DFT results

With rev-vdW-DF2, we obtain for CrPt3Se8 (C2/m) an average DOS within approximately ±0.4 eV of the Fermi level of 0.278 states/eV per atom, a spin polarization ratio near the Fermi energy of 16.04 % and a largest single-site spin moment (m_max) of 2.752 μB.

Calculations on SnWS4 (tin tungsten sulfide) (P-4m2) (using the TiSnS4 cell parameters) with PBEsol yield an average DOS within approximately ±0.4 eV of the Fermi level of 0.358 states/eV per atom.

Calculations on niobium monoboride (Pnma) with PBEsol yield an average DOS within approximately ±0.4 eV of the Fermi level of 0.232 states/eV per atom, a modulus of rigidity (Hill average) of 210.0 GPa, a Young's modulus (Voigt–Reuss–Hill average) of 503.4 GPa, an isotropic Poisson ratio (VRH) of 0.199, a vL (polycrystal) of 8.537 km/s and an aggregate shear-wave velocity VS of 5.236 km/s.

With r²SCAN, we obtain for Hf5Ga4 (P63/mcm) an average DOS within approximately ±0.4 eV of the Fermi level of 0.800 states/eV per atom.

With r²SCAN, we obtain for TiHf5C4N2 (C2/m) an average DOS within approximately ±0.4 eV of the Fermi level of 0.162 states/eV per atom.

With r²SCAN, we obtain for Sb4Al3P6As (R3m) an average DOS within approximately ±0.4 eV of the Fermi level of 0.259 states/eV per atom.

With HISS, we obtain for V4CoNi3Si4 (Pmm2) (at 4 GPa) an average DOS within approximately ±0.4 eV of the Fermi level of 0.262 states/eV per atom.

With rSCAN, we obtain for Co3Ru3Al5Ge (cobalt ruthenium aluminum germanide) (Cmm2) an average DOS within approximately ±0.4 eV of the Fermi level of 0.448 states/eV per atom.

With r²SCAN, we obtain for SnZn5Se4Te2 (Pmm2) an average DOS within approximately ±0.4 eV of the Fermi level of 0.258 states/eV per atom.

Calculations on ReMo3O12 (rhenium molybdenum oxide) (Im-3m) with HSE06 yield an average DOS within approximately ±0.4 eV of the Fermi level of 0.110 states/eV per atom.

Calculations on SrPd4O8 (R-3m) with BEEF-vdW (remark: doubtful: the average over energy may be far from the value at the Fermi level itself, and can even change the other way) yield an average DOS within approximately ±0.4 eV of the Fermi level of 0.824 states/eV per atom.

With r²SCAN, we obtain for the V-Mn compound V15Mn (Cmmm) an average DOS within approximately ±0.4 eV of the Fermi level of 1.438 states/eV per atom.

Calculations on Cu4O3 (I41/amd) (-0.75% uniaxial strain along [100]) with r²SCAN yield an average DOS within approximately ±0.4 eV of the Fermi level of 0.171 states/eV per atom, a spin polarization ratio near the Fermi energy of -8.18 %, a largest single-site spin moment (m_max) of 0.628 μB, a strain-induced change in total energy of 0.279 meV atom⁻¹ and a uniaxial tensile stress (negative in compression) of -1.023 GPa. Measurements on unstrained Cu4O3 (I41/amd) find an ordered moment of 0.46 μB (single crystal, for Cu, single-crystal neutron diffraction).

Calculations on the Ti-Co-Ni-Al compound TiCoNiAl (F-43m) with PBEsol yield an average DOS within approximately ±0.4 eV of the Fermi level of 0.834 states/eV per atom and a spin polarization ratio near the Fermi energy of -4.14 %.

Calculations on CaCdCu4O6 (calcium cadmium copper oxide) (Pmm2) (using the SrCaCu4O6 cell parameters) with r²SCAN yield an average DOS within approximately ±0.4 eV of the Fermi level of 0.312 states/eV per atom.

With GFN1-xTB (tight binding), we obtain for Nb2WMoSe8 (niobium tungsten molybdenum selenide) (Pmm2) an average DOS within approximately ±0.4 eV of the Fermi level of 0.563 states/eV per atom.

Calculations on the Sr-Zn-Cd compound Sr4ZnCd (P4/nmm) with vdW-DF-cx yield an average DOS within approximately ±0.4 eV of the Fermi level of 0.764 states/eV per atom.

Calculations on the Zr-Nb-Pt compound ZrNb3Pt8 (Immm) with AM05 yield an average DOS within approximately ±0.4 eV of the Fermi level of 0.428 states/eV per atom.

Calculations on Sc3TiO2 (scandium titanium oxide) (P6_3/mmc) (P = 6 GPa) with LAK yield an average DOS within approximately ±0.4 eV of the Fermi level of 0.526 states/eV per atom.

With TM, we obtain for Ge5Si7C4 (Pm) an average DOS within approximately ±0.4 eV of the Fermi level of 0.082 states/eV per atom.

With PBEsol, we obtain for the Ru-Au-Al compound RuAu6Al (P4/mmm) (remark: doubtful) an average DOS within approximately ±0.4 eV of the Fermi level of 0.695 states/eV per atom.

Calculations on Sn2Ta2S7Se (P3m1) (P = 0.5 GPa) with HSE06+D3(BJ) yield an average DOS within approximately ±0.4 eV of the Fermi level of 0.233 states/eV per atom.

With r²SCAN, we obtain for AuCu3-type In3U an average DOS within approximately ±0.4 eV of the Fermi level of 0.523 states/eV per atom, a modulus of rigidity (Hill average) of 44.45 GPa, a Young's modulus (Voigt–Reuss–Hill average) of 109.9 GPa, a largest single-site spin moment (m_max) of 2.562 μB, an isotropic Poisson ratio (VRH) of 0.236 and a vL (polycrystal) of 3.633 km/s. Experiment gives it an ordered moment of 1 μB (AuCu3 type, for U, neutron diffraction or Mössbauer).

With HSE06, we obtain for CZGeS (Ama2) (+1.5% equibiaxial strain in (100), other strain components zero) an average DOS within approximately ±0.4 eV of the Fermi level of 0.115 states/eV per atom.